{"compound": "orthorhombic Br4 Cl4 Mg1 Na4 Zn1", "space_group": "No. 71", "method": "HSE", "volume [Å³/atom]": 26}
{"compound": "trigonal Mn2 Ni1 O8", "space_group": "No. 147", "system": "ultrathin sheet, 3 ML", "method": "DFT-LDA", "largest spin moment on one atom [μB]": 1.250}
{"compound": "BaSiSe3", "space_group": "C2/m", "system": "(001) surface, 5.3 Å film", "method": "GGA-PBEsol", "surface energy [J/m2]": 0.1}
{"compound": "CdI2-type HfTe2", "observed": "a = 3.951, c = 6.659 Å (CdI2 type)", "method": "r²SCAN+D3(BJ)", "lattice constant a [Å]": 3.973, "lattice constant c [Å]": 6.764}
{"compound": "tetragonal Cu2 Li1 Sb1 Se4", "space_group": "No. 121", "system": "Sb-site Sn, 1-in-4 replacement", "method": "AM05", "remark": "doubtful: it includes the strain energy of another functional's geometry", "substitution energy [eV]": -0.8}
{"compound": "Mg2SbAsSe6", "space_group": "R3", "method": "DFT-LDA", "mean electron mass [m_e]": 0.47}
{"compound": "orthorhombic Ba1 In2 Ir1", "space_group": "No. 63", "system": "(001) facet, 4.0 Å thick film", "method": "BEEF-vdW", "density of states within about 0.2 eV of the Fermi level [states/eV per atom]": 1.037}
{"compound": "tetragonal S2 Ti1", "space_group": "No. 87", "system": "neutral Ti monovacancy, supercell of 36 atoms", "observed": "undoped S2 Ti1 (C6, P-3m1): optical gap = 0.7 eV (298 K, Ti1+xS2, x near 0)", "method": "GGA-PBEsol", "calculated widest gap near the Fermi level [eV]": 0.498, "calculated gap between filled and empty levels [eV]": 0.498}
{"compound": "WCrFeAl", "space_group": "F-43m", "system": "Ga substituting for Al, 1 in 8", "method": "r²SCAN", "remark": "doubtful: the cells may be in different spin or electronic states, so their differences needn't come from the stated change", "lattice constant a [Å]": 5.905, "mean distance from the doped site to its 8 nearest neighbours [Å]": 2.553, "change in volume per atom [%]": 0.735}
{"compound": "orthorhombic Ca1 O3", "space_group": "No. 41", "system": "(010) facet, 9.1 Å thick film", "method": "BEEF-vdW", "remark": "doubtful: it includes the strain energy of another functional's geometry", "surface energy [J/m2]": 0.6}
{"compound": "BaCu", "space_group": "R-3m", "system": "Y substituting for Ba, 1 in 14", "method": "BEEF-vdW", "density of states within about 0.4 eV of the Fermi level [states/eV per atom]": 0.815}
{"compound": "tetragonal Hf1 Ni5 Sc4", "space_group": "No. 123", "system": "neutral Sc-on-Hf antisite defect, relative to the pure elements, supercell of 40 atoms", "method": "r²SCAN", "defect formation energy [eV]": -0.1}
{"compound": "monoclinic Au3 Ba1 Si1", "space_group": "No. 12", "method": "HSE", "density of states within about 0.4 eV of the Fermi level [states/eV per atom]": 0.381}
{"compound": "rhombohedral C4 Hf1 Ta2 W1", "space_group": "No. 160", "method": "MS0", "density of states within about 0.4 eV of the Fermi level [states/eV per atom]": 0.292}
{"compound": "orthorhombic Al1 Co3 Mn2", "space_group": "No. 65", "system": "(100) facet, 7.9 Å thick film", "method": "DFT-LDA", "net moment [μB/atom]": 1.5}
{"compound": "tetragonal Ni1 Ru1 Y2", "space_group": "No. 123", "system": "(110) facet, 4.7 Å thick film", "method": "DFT-LDA", "remark": "doubtful", "density of states within about 0.2 eV of the Fermi level [states/eV per atom]": 0.807}
{"compound": "NaCdSb", "space_group": "P4/nmm", "system": "neutral Cd vacancy, 24-atom cell, from the pure elements", "method": "r²SCAN+D3(BJ)", "remark": "doubtful: it includes the strain energy of another functional's geometry", "defect formation energy [eV]": 1.1}
{"compound": "Pt7Cu", "space_group": "Fm-3m", "method": "HSE", "density of states within about 0.4 eV of the Fermi level [states/eV per atom]": 0.858}
{"compound": "tetragonal Al2 Co1 Cu1 Ru2", "space_group": "No. 123", "system": "(101) facet, 8.3 Å thick film", "method": "r²SCAN+rVV10", "surface energy [J/m2]": 2.9}
{"compound": "monoclinic B2 Ni1 O4", "space_group": "No. 15", "system": "O-site Br (site 1 of 2), dopant: Br, 6.25%", "method": "GGA-PBEsol", "remark": "not the ground state", "net spin moment of the cell [μB]": 7, "largest spin moment on one atom [μB]": 1.588}
{"compound": "triclinic Cl8 K1 Rb2 Sn2", "space_group": "No. 2", "method": "MACE-MPA-0 (machine-learned potential)", "energy of formation [eV/atom]": -1.5}
{"compound": "orthorhombic Ba5 P4", "space_group": "No. 64", "system": "(001) facet, 16.7 Å thick film", "method": "DFT-LDA", "electron affinity [eV]": 1.6}
{"compound": "tetragonal Co3 Fe3 Ni1", "space_group": "No. 107", "system": "(110) facet, 8.7 Å thick film", "method": "r²SCAN+rVV10", "net moment [μB/atom]": 2.1}
{"compound": "tetragonal Mo1 Ru3 Si2", "space_group": "No. 123", "system": "(101) facet, 11.0 Å thick film", "method": "DFT-LDA", "work function [eV]": 4.6}
{"compound": "Ti4WRu3", "space_group": "P4/mmm", "system": "(110) surface, 4.3 Å film", "method": "r²SCAN+rVV10", "density of states within about 0.2 eV of the Fermi level [states/eV per atom]": 0.894}
{"compound": "HfTa3Si2", "space_group": "Fmm2", "system": "(110) surface, 6.6 Å film", "method": "HSE", "calculated band gap [eV]": 0.0}
{"compound": "cubic Mn1 O6 Sr2 Zr1", "space_group": "No. 225", "system": "Sr-site La, 1-in-8 replacement", "method": "r²SCANh", "remark": "not the ground state", "calculated widest gap near the Fermi level [eV]": 2.787, "calculated gap between filled and empty levels [eV]": 0.000, "net spin moment of the cell [μB]": 13, "largest spin moment on one atom [μB]": 2.914}
{"compound": "trigonal Mn1 Te2", "space_group": "No. 164", "observed": "Mn1 Te2 (Pa-3): highest zone-centre phonon = 183 cm⁻¹ (single crystal, polarised Raman scattering)", "method": "rVV10", "remark": "without LO-TO splitting", "top optical phonon [cm-1]": 216}
{"compound": "cubic Co1 Cr3", "space_group": "No. 223", "system": "neutral Co-on-Cr antisite defect, supercell size: 32 atoms, chemical potential limit: Cr-rich", "method": "GGA-PBEsol", "defect formation energy [eV]": 0.0}
{"compound": "SrPd2P4", "space_group": "I4/mmm", "system": "(100) surface, 6.9 Å film", "method": "DFT-LDA", "density of states within about 0.2 eV of the Fermi level [states/eV per atom]": 0.172}
{"compound": "tetragonal Cl1 I2 Li2 Tl1", "space_group": "No. 121", "method": "HSE", "mean electron mass [m_e]": 0.49}
{"compound": "K2NiF4-type Cs2AgF4", "space_group": "No. 139", "system": "(001) facet, 14.4 Å thick film", "method": "HSE", "density of states within about 0.2 eV of the Fermi level [states/eV per atom]": 0.397}